DFT results

Experimentally, RbIO3 (R3m) has an optical gap of 4.0 eV (at an unstated temperature). With HSE06 hybrid DFT, we obtain for RbIO3 (Pmn21) a calculated maximum gap around the Fermi energy of 4.115 eV and a calculated energy of the lowest unoccupied state relative to the highest occupied state of 4.115 eV. Calculations on substitutional vanadium on the chromium site (6-fold site) in AgCr3O8 (#2) (substitution level 1/9) with HSE06 hybrid DFT yield a calculated maximum gap around the Fermi energy of 2.074 eV, a calculated energy of the lowest unoccupied state relative to the highest occupied state of 2.074 eV, a total magnetic moment per cell of 8 μB and a largest single-site spin moment (m_max) of 2.544 μB. As measured, undoped Ca2O7Sb2 (weberite, Imma) has a band gap of 3.9 eV. With HISS, we obtain for S_{O} (2-fold site) in Ca2O7Sb2 (#74) (substitution level 1/28) a calculated maximum gap around the Fermi energy of 4.161 eV and a calculated energy of the lowest unoccupied state relative to the highest occupied state of 4.161 eV. Calculations on Tl_{Cd} in Al2CdO6Sn (#146) (substitution level 1/7) with DFT (PBEsol) (remark: doubtful: the moment doesn't fit the electron count, so bands are partly filled on this k-mesh) yield a calculated maximum gap around the Fermi energy of 1.840 eV and a calculated energy of the lowest unoccupied state relative to the highest occupied state of 0.000 eV. Calculations on neutral V_{O} (4-fold site) in KLaO6Ti2 (#12) (simulation box of 30 atoms) with DD-r2SCANH yield a calculated maximum gap around the Fermi energy of 3.484 eV and a calculated energy of the lowest unoccupied state relative to the highest occupied state of 2.880 eV. With DFT (PBEsol), we obtain for a neutral Mg vacancy in RbKMg2Bi2 (P4mm) (24-atom cell) a calculated maximum gap around the Fermi energy of 0.312 eV and a calculated energy of the lowest unoccupied state relative to the highest occupied state of 0.000 eV. Calculations on neutral V_{Ga} in ordered In0.25Ga0.25Al0.5N (#38) (simulation box of 32 atoms) with B3LYP (remark: doubtful) yield a calculated maximum gap around the Fermi energy of 0.698 eV and a calculated energy of the lowest unoccupied state relative to the highest occupied state of 0.698 eV. Calculations on In_{Cu} in 2H-AlCuO2 (substitution level 1/8) with DFT (PBEsol) yield a calculated maximum gap around the Fermi energy of 0.296 eV and a calculated energy of the lowest unoccupied state relative to the highest occupied state of 0.042 eV. With r2SCAN+D3(BJ)-ATM, we obtain for Ti_{Al} (site 2 of 3) in Al4CO4 (#36) (substitution level 1/24) a calculated maximum gap around the Fermi energy of 3.155 eV and a calculated energy of the lowest unoccupied state relative to the highest occupied state of 0.721 eV. Calculations on Lu substituting for Ti in ilmenite NiTiO3 (R-3) (1 in 8) with TASK (remark: not the ground state) yield a calculated maximum gap around the Fermi energy of 1.843 eV and a calculated energy of the lowest unoccupied state relative to the highest occupied state of 0.000 eV. Calculations on a neutral O vacancy (site 2 of 3) in SrPbHf2O6 (Imm2) (30-atom cell) with SCAN yield a calculated maximum gap around the Fermi energy of 1.883 eV and a calculated energy of the lowest unoccupied state relative to the highest occupied state of 1.115 eV. Calculations on O8PVY2 (#119) with DD-RSH-CAM yield a calculated maximum gap around the Fermi energy of 6.667 eV and a calculated energy of the lowest unoccupied state relative to the highest occupied state of 6.667 eV. With HSE06 hybrid DFT, we obtain for neutral V_{O} (site 2 of 3) in MgO6Y2Zr (#14) (simulation box of 40 atoms) a calculated maximum gap around the Fermi energy of 3.624 eV and a calculated energy of the lowest unoccupied state relative to the highest occupied state of 2.240 eV. Measurements on undoped O4VY (zircon, I41/amd) find a band gap of 3.8 eV (single crystal, optical absorption and reflectance). Calculations on Pt_{V} in scheelite-type O4VY (substitution level 1/4) with r2SCAN meta-GGA yield a calculated maximum gap around the Fermi energy of 1.012 eV and a calculated energy of the lowest unoccupied state relative to the highest occupied state of 0.280 eV. With MS-PBEl, we obtain for InNi2O6Ta (#146) a calculated maximum gap around the Fermi energy of 2.246 eV and a calculated energy of the lowest unoccupied state relative to the highest occupied state of 2.246 eV. When undoped SnS1.2Se0.8 (alloy, P-3m1) is measured, the optical gap is 1.71 eV (300 K, piezoreflectance). With TASK, we obtain for a neutral S interstitial in Sn5S6Se4 (P-3m1) (45-atom cell) a calculated maximum gap around the Fermi energy of 0.752 eV and a calculated energy of the lowest unoccupied state relative to the highest occupied state of 0.752 eV. Calculations on CdO3Zn2 (#9) with DD-PBE0 yield a calculated maximum gap around the Fermi energy of 1.747 eV and a calculated energy of the lowest unoccupied state relative to the highest occupied state of 1.747 eV. When undoped NOTa (C2/m) is measured, the optical gap is 2.15 eV (roughly, at an unstated temperature). Calculations on Re_{Ta} (next to 3 N and 3 O) in γ-NOTa (substitution level 1/12) with HSE06 hybrid DFT yield a calculated maximum gap around the Fermi energy of 1.866 eV and a calculated energy of the lowest unoccupied state relative to the highest occupied state of 1.301 eV. Calculations on SnHgSe2 (R3m) with r2SCAN+D3(BJ) yield a calculated maximum gap around the Fermi energy of 0.542 eV and a calculated energy of the lowest unoccupied state relative to the highest occupied state of 0.542 eV. Calculations on Ba2O6ReSr (#148) with HSE06 hybrid DFT yield a calculated maximum gap around the Fermi energy of 2.188 eV, a calculated energy of the lowest unoccupied state relative to the highest occupied state of 1.330 eV and a largest single-site spin moment (m_max) of 0.454 μB. With RS-DDH, we obtain for ordered Sn0.0625Si0.4375Ge0.5 (#38) a calculated maximum gap around the Fermi energy of 0.836 eV and a calculated energy of the lowest unoccupied state relative to the highest occupied state of 0.836 eV. Calculations on neutral V_{Li} in BiCs2Li (#63) (simulation box of 32 atoms) with DFT (PBEsol) yield a calculated maximum gap around the Fermi energy of 0.355 eV and a calculated energy of the lowest unoccupied state relative to the highest occupied state of 0.000 eV. Calculations on H_{O} (site 3 of 4) in GeO4Sr2 (#14) (substitution level 1/16) with HSEsol yield a calculated maximum gap around the Fermi energy of 3.018 eV, a calculated energy of the lowest unoccupied state relative to the highest occupied state of 1.601 eV, a total magnetic moment per cell of 1 μB and a largest single-site spin moment (m_max) of 0.211 μB. Calculations on Ca3Gd4O9 (#146) with r2SCAN meta-GGA yield a calculated maximum gap around the Fermi energy of 3.577 eV and a calculated energy of the lowest unoccupied state relative to the highest occupied state of 3.577 eV. Calculations on Ga_{In} (site 2 of 4) in As2In7P5 (#119) (substitution level 1/14) with HSE06 hybrid DFT yield a calculated maximum gap around the Fermi energy of 1.088 eV and a calculated energy of the lowest unoccupied state relative to the highest occupied state of 1.088 eV. Calculations on Ta_{Ti} in Ag2K2S4Ti (#21) (substitution level 1/4) with HSE06 hybrid DFT yield a calculated maximum gap around the Fermi energy of 2.507 eV and a calculated energy of the lowest unoccupied state relative to the highest occupied state of 0.000 eV. Measurements on undoped K2ZnTe2 (Ibam) find a band gap of 3.0 eV (powder, optical). Calculations on a neutral Zn vacancy in K2ZnTe2 (C2/c) (30-atom cell) with HSE06 hybrid DFT yield a calculated maximum gap around the Fermi energy of 2.377 eV, a calculated energy of the lowest unoccupied state relative to the highest occupied state of 0.000 eV, a total magnetic moment per cell of 2 μB and a largest single-site spin moment (m_max) of 0.388 μB. Calculations on neutral V_{O} (site 2 of 6) in angelellite (As2Fe4O11) (simulation box of 34 atoms) with r2SCAN+rVV10 (remark: not the ground state) yield a calculated maximum gap around the Fermi energy of 0.510 eV and a calculated energy of the lowest unoccupied state relative to the highest occupied state of 0.510 eV. With r2SCANh, we obtain for Zn_{Ca} in CaGeO3 perovskite (#62) (12.5% Zn-doped) a calculated maximum gap around the Fermi energy of 3.839 eV and a calculated energy of the lowest unoccupied state relative to the highest occupied state of 3.839 eV. Calculations on α-B2CaH8 (#70) with evGW@r2SCAN yield a calculated maximum gap around the Fermi energy of 9.519 eV and a calculated energy of the lowest unoccupied state relative to the highest occupied state of 9.519 eV. With HSE06 hybrid DFT, we obtain for Al2InP3 (#9) a calculated maximum gap around the Fermi energy of 2.314 eV and a calculated energy of the lowest unoccupied state relative to the highest occupied state of 2.314 eV. Experiment gives In0.6Al0.4N (alloy, P63mc) an optical gap of 2.3 eV (film, 298 K, apparent gap, high residual carrier concentration, optical transmittance). Calculations on neutral V_{In} (site 2 of 2) in ordered In0.6Al0.4N (#166) (simulation box of 40 atoms) with HSE06 hybrid DFT yield a calculated maximum gap around the Fermi energy of 2.025 eV, a calculated energy of the lowest unoccupied state relative to the highest occupied state of 0.000 eV, a total magnetic moment per cell of 3 μB and a largest single-site spin moment (m_max) of 0.188 μB.